We ran PBEsol on Cu8InSn2 (C2/m) and found that its crystal density is 9.132 g/cm3, its mean NN distance is 2.592 angstrom, its lattice constant a is 14.56 angstrom, its length of lattice vector b is 3.690 angstrom, its unit-cell edge length c is 6.103 angstrom and its cell angle beta (conventional cell) is 107.3 degrees.
We ran r²SCAN on RuIrO4 (Cmmm) (uniaxially strained by +1% along [010]) and found that its maximum distance from Ru to its first-shell neighbors is 1.984 angstrom and its mean lateral strain ε_lat is -0.173 %.
We ran r2SCAN+D3(BJ)-ATM on dibarium trisilicate (P21) ((001) biaxial strain, ε = -0.75%) and found that its effective mass of electrons is 0.47 m₀.
We ran PBEsol on Na9NTe3 (Pm-3m) and found that its enthalpy of formation is -0.56 eV per atom.
When A15 Zr3Au ((110) biaxial strain, ε = -1%) is calculated with PBEsol, the atomic volume is 20.0 Å3/atom. In experiments on unstrained Zr3Au (Pm-3n), the volume is 20.64 Å³/atom (diffraction).
We ran r²SCAN on AuCu (Pm-3m) and found that its near-Fermi-level density of states (DOS, window half-width ≈ 0.2 eV) is 0.291 states/eV per atom, its mean magnitude of the group velocity on the Fermi surface is 11.27 10⁵ m/s, its elastic stiffness c11 is 153.2 GPa, its elastic stiffness c12 is 158.6 GPa and its elastic stiffness c44 is 75.96 GPa.
We ran r²SCAN on Ru2CoNiSi4 (Cmmm) ((010) biaxial strain, ε = +0.5%) (remark: doubtful: the average over energy may be far from the value at the Fermi level itself, and can even change the other way) and found that its near-Fermi-level density of states (DOS, window half-width ≈ 0.2 eV) is 0.599 states/eV per atom.
We ran r²SCAN on Ga3B2SbN3As3 (P31m) (at 1.5 gigapascals) and found that its relative volume change is -1.412 %.
When CuPtNi2Al2 (Amm2) is calculated with PBEsol, the Debye temperature Θ_D from the average sound velocity is 403.8 K.
When HfTa2Fe3 (P4/mmm) is calculated with OFR2, the theoretical VBM–CBM gap is 0.00 eV.
When Al2SSe2 (I41md) is calculated with PBEsol (remark: without LO-TO splitting), the maximum zone-center phonon frequency (no LO-TO splitting) is 497 cm⁻¹.
We ran HISS+SOC on Sc2Pd3Au4 (C2/m) and found that its theoretical VBM–CBM gap is 0.00 eV.